Calculated properties

In experiments on Ag2O (Pn-3m), the highest zone-centre phonon is 540 cm⁻¹ (powder, 300 K, far-infrared absorption). DFT (r2SCAN) gives cubic silver(I) oxide in Pn-3m (remark: without LO-TO splitting) a top optical phonon of 550 cm⁻¹.
rev-vdW-DF2 gives SiH in P-3m1 ((0001)-plane biaxial strain: -3%) (remark: without LO-TO splitting) a top optical phonon of 2126 cm⁻¹.
DFT (PBEsol) gives ordered Cd0.5Hg0.5S0.5Te0.5 in P3m1 ((0001) biaxial strain, ε∥ = +1.6%, ε⊥ = 0) (remark: without LO-TO splitting) a top optical phonon of 247 cm⁻¹.
PBE+D3(BJ) predicts that CuYCl4 in P2/m (remark: without LO-TO splitting) has a top optical phonon of 274 cm⁻¹.